{"compound": "wurtzite GaN", "method": "Tersoff (force field)", "volume [Å³ per atom]": 11.4, "lab value": "volume = 11.52 Å³/atom (diffraction)"}
{"compound": "NaCl-type YS", "method": "DFT-PBEsol", "volume [Å³ per atom]": 20.3, "lab value": "volume = 20.65 Å³/atom (diffraction)"}
{"compound": "CaPd2P2", "space_group": "I4/mmm, tetragonal", "method": "PET-OMAD-S (machine-learned potential)", "volume [Å³ per atom]": 16.3}
{"compound": "C15 HfNi2", "space_group": "Fd-3m", "method": "DFT (LDA)", "volume [Å³ per atom]": 12.9, "lab value": "volume = 13.72 Å³/atom (diffraction)"}
{"compound": "MgZnSSe", "space_group": "Pmm2, orthorhombic", "method": "DFT-PBE", "volume [Å³ per atom]": 23.3}
{"compound": "LaNi2B2C", "space_group": "I4/mmm, tetragonal", "method": "DFT-r2SCAN", "volume [Å³ per atom]": 11.6}
{"compound": "L12 AuCu3", "space_group": "Pm-3m, cubic", "method": "DFT-r2SCAN", "volume [Å³ per atom]": 13.1, "lab value": "volume = 13.08 Å³/atom (diffraction)"}
{"compound": "LaRu2Si2", "space_group": "I4/mmm, tetragonal", "method": "DFT-PBEsol", "volume [Å³ per atom]": 17.4}
{"compound": "rock salt ZrC", "method": "revPBE", "volume [Å³ per atom]": 13.2, "lab value": "volume = 12.98 Å³/atom (298 K, diffraction)"}
{"compound": "TaNbC", "space_group": "P3m1, trigonal", "method": "PET-OMAD-S (machine-learned potential)", "volume [Å³ per atom]": 13.7}
{"compound": "WMoB", "space_group": "P3m1", "method": "DFT-PBEsol", "volume [Å³ per atom]": 12.7}
{"compound": "ScInN2", "space_group": "P-4m2, tetragonal", "system": "(001) biaxial strain, ε = -0.5%", "method": "DFT-PBEsol", "volume [Å³ per atom]": 14.7}
{"compound": "NaPb3", "space_group": "Pm-3m", "method": "PET-OMAD-S (machine-learned potential)", "volume [Å³ per atom]": 28.6, "lab value": "volume = 28.93 Å³/atom (diffraction)"}
{"compound": "Hf", "space_group": "Fm-3m", "method": "PET-OMAD-S (machine-learned potential)", "volume [Å³ per atom]": 21.6, "lab value": "Hf (P63/mmc): volume = 22.35 Å³/atom (diffraction)"}
{"compound": "SnGe3O8", "space_group": "Immm, orthorhombic", "method": "rigid-ion Morse (force field)", "volume [Å³ per atom]": 10.0}
{"compound": "β-PdCu", "system": "at 10 GPa", "method": "DFT-PBEsol", "volume [Å³ per atom]": 12.4, "lab value": "PdCu (Pm-3m) at ambient pressure: volume = 13.34 Å³/atom (diffraction)"}
{"compound": "VNb2C", "space_group": "P63/mmc, hexagonal", "method": "PET-OMat-S (machine-learned potential)", "remark": "not the ground state", "volume [Å³ per atom]": 14.5}
{"compound": "L10 NiCu", "space_group": "P4/mmm", "method": "DFT (LDA)", "volume [Å³ per atom]": 10.4}
{"compound": "hexagonal-diamond Ge", "space_group": "P63/mmc", "method": "DFT-r2SCAN", "volume [Å³ per atom]": 22.9, "lab value": "Ge (Fd-3m): volume = 22.63 Å³/atom (298 K, diffraction)"}
{"compound": "defect chalcopyrite CdAl2S4", "method": "DFT-r2SCAN", "volume [Å³ per atom]": 22.7, "lab value": "volume = 22.82 Å³/atom (diffraction)"}
{"compound": "B3PAsSb", "space_group": "Imm2, orthorhombic", "method": "PET-OMAD-S (machine-learned potential)", "volume [Å³ per atom]": 14.2}
{"compound": "LiZnP", "space_group": "F-43m", "method": "PET-OMAD-S (machine-learned potential)", "volume [Å³ per atom]": 15.2, "lab value": "volume = 16.08 Å³/atom (diffraction)"}
{"compound": "delafossite CuAlO2", "space_group": "R-3m, rhombohedral", "system": "(0001) biaxial strain, ε = +1%", "method": "DFT-PBEsol", "volume [Å³ per atom]": 10.1, "lab value": "unstrained CuAlO2 (R-3m): volume = 10.04 Å³/atom (diffraction)"}
{"compound": "CoB", "space_group": "Pm-3m", "method": "DFT-PBE", "volume [Å³ per atom]": 7.6, "lab value": "CoB (Pnma): volume = 7.86 Å³/atom (diffraction)"}